Computed values

| formula | space group | case | functional | remark | result | lab value |
|---|---|---|---|---|---|---|
| Ga3B15P16O2 | Cm | close pair | PBEsol | - | DOS near E_F (about ±0.4 eV) 0.058 states/eV per atom | - |
| Nb2CSSe | P3m1 | - | rVV10 | - | DOS near E_F (about ±0.4 eV) 0.284 states/eV per atom | - |
| Mn5Si3-type Y5Si3 | - | point defect Ca(Y) (15-fold site), 5% Ca | OFR2 | - | DOS near E_F (about ±0.4 eV) 0.607 states/eV per atom | - |
| Al3Ga2PdMg3 | P31m | point defect V(Al)^{0}, 27-atom cell | r2SCAN | - | DOS near E_F (about ±0.4 eV) 0.354 states/eV per atom | - |
| InCuPd6 | P4/mmm | point defect Ag(Pd) (next to 2 Cu, 2 In and 8 Pd), 1 in 24 | HSE06 | - | DOS near E_F (about ±0.4 eV) 0.588 states/eV per atom | - |
| Pt3Fe | P4/mmm | - | r2SCAN+rVV10 | - | DOS near E_F (about ±0.4 eV) 0.697 states/eV per atom; maximum atom-resolved spin moment 3.614 μB | Pt3Fe (Pm-3m): ordered moment 3.3 μB (for Fe, neutron diffraction) |
| Al2Ag3Sr | P6/mmm | - | r2SCAN | - | DOS near E_F (about ±0.4 eV) 0.426 states/eV per atom | - |
| Pt6Mg2B | P4/mmm | point defect V(Pt)^{0} (14-fold site), 36-atom cell | r2SCAN | - | DOS near E_F (about ±0.4 eV) 0.487 states/eV per atom | - |
| VMo2WTe8 | Pmm2 | point defect Cl(Te) (site 3 of 4), 1 in 16 | rVV10 | - | DOS near E_F (about ±0.4 eV) 0.367 states/eV per atom; total spin moment m_s of the cell 0.000 μB; maximum atom-resolved spin moment 0.000 μB | - |
| TiMoS2Se2 | Pm | neutral Ti-on-Mo antisite (next to 5 S and 1 Se), 24-atom cell | HSE06 | doubtful: the average over energy may be far from the value at the Fermi level itself, and can even change the other way | DOS near E_F (about ±0.4 eV) 0.175 states/eV per atom | - |
| Ti2FeIr2PdZnGa | I212121 | - | PBEsol | - | DOS near E_F (about ±0.4 eV) 0.366 states/eV per atom; spin polarization ratio near the Fermi energy 8.15 %; maximum atom-resolved spin moment 0.492 μB; alloy formation enthalpy from the P-4m2 parent compounds Ti2FeIr2PdZn2 and Ti2FeIr2PdGa2 -3.332 meV per atom | - |
| SrLaCoH6 | F-43m | - | rev-vdW-DF2 | - | DOS near E_F (about ±0.4 eV) 0.329 states/eV per atom; spin polarization ratio near the Fermi energy 12.93 % | - |
| In3Ag2Au3 | C2/m | - | r2SCAN+SOC | - | DOS near E_F (about ±0.4 eV) 0.293 states/eV per atom | - |
| Zr8N2O3 | C2/m | - | r2SCAN | - | DOS near E_F (about ±0.4 eV) 0.404 states/eV per atom | - |
| Zn2AuMg5 | I4/mcm | point defect Hg(Au), 25% Hg | HSE06 | - | DOS near E_F (about ±0.4 eV) 0.288 states/eV per atom | - |
| PdNi7Ge2Si6 | Pm | - | HSE03 | - | DOS near E_F (about ±0.4 eV) 0.236 states/eV per atom | - |
| Ta2W3C5 | P-6m2 | - | HSE06 | - | DOS near E_F (about ±0.4 eV) 0.326 states/eV per atom | - |
| IrTiGe | P6_3/mmc | point defect Ta(Ti), 1 in 12 | PBEsol | - | DOS near E_F (about ±0.4 eV) 0.606 states/eV per atom | - |
| YScB4 | P6/mmm | Ca substituting for Y, 1 in 9 | PBEsol | - | DOS near E_F (about ±0.4 eV) 0.313 states/eV per atom | - |
| NiPtCo2Fe6 | P4mm | point defect Mn(Fe) (next to 4 Fe and 4 Ni), 4.17% Mn | PBEsol | - | DOS near E_F (about ±0.4 eV) 0.914 states/eV per atom; spin polarization ratio near the Fermi energy -36.76 %; total spin moment m_s of the cell 81.46 μB; maximum atom-resolved spin moment 2.921 μB | - |
| VNbTa2Zr4Ge4 | C2/m | - | LDA | - | DOS near E_F (about ±0.4 eV) 0.557 states/eV per atom | - |
| Ga2Zr5Sb | Fmmm | - | r2SCAN | - | DOS near E_F (about ±0.4 eV) 1.056 states/eV per atom | - |
| TiCuSn4 | P4/mcc | Zr substituting for Ti, 1 in 4 | PBEsol | - | DOS near E_F (about ±0.4 eV) 0.607 states/eV per atom | - |
| 4Ha-TaSe2 | - | point defect Pd(Ta) (site 1 of 3), 1 in 16 | r2SCAN+D3(BJ) | doubtful: the cells may differ in a second way, such as a distortion that only some of them made, so their differences needn't come from the stated change | DOS near E_F (about ±0.4 eV) 0.495 states/eV per atom | - |
| Mg5Sb | Cmmm | point defect Sn(Mg) (site 2 of 3), 1 in 30 | rMS-RPBEl | - | DOS near E_F (about ±0.4 eV) 0.406 states/eV per atom | - |
| Al2CoFe | Pmma | point defect Ge(Al) (next to 2 Co and 6 Fe), 1 in 16 | PBEsol | doubtful | DOS near E_F (about ±0.4 eV) 0.727 states/eV per atom; spin polarization ratio near the Fermi energy -28.82 %; total spin moment m_s of the cell 2.874 μB | - |
| Y5Ge2O12 | C2/m | - | PBEsol | - | DOS near E_F (about ±0.4 eV) 0.646 states/eV per atom | - |
| W3HfN2 | P4mm | - | r2SCAN | - | DOS near E_F (about ±0.4 eV) 0.294 states/eV per atom | - |
| PbLa3C | R-3m | point defect In(Pb), 1 in 7 | HISS | - | DOS near E_F (about ±0.4 eV) 0.381 states/eV per atom | - |
| NbVB | I4/mmm | neutral Nb vacancy, 30-atom cell | AM05 | - | DOS near E_F (about ±0.4 eV) 0.524 states/eV per atom | - |
| Zn2Mg7Ca3 | C2/m | - | r2SCAN | - | DOS near E_F (about ±0.4 eV) 0.553 states/eV per atom | - |
| AuV2S4 | Imm2 | - | LDA | - | DOS near E_F (about ±0.4 eV) 0.609 states/eV per atom | - |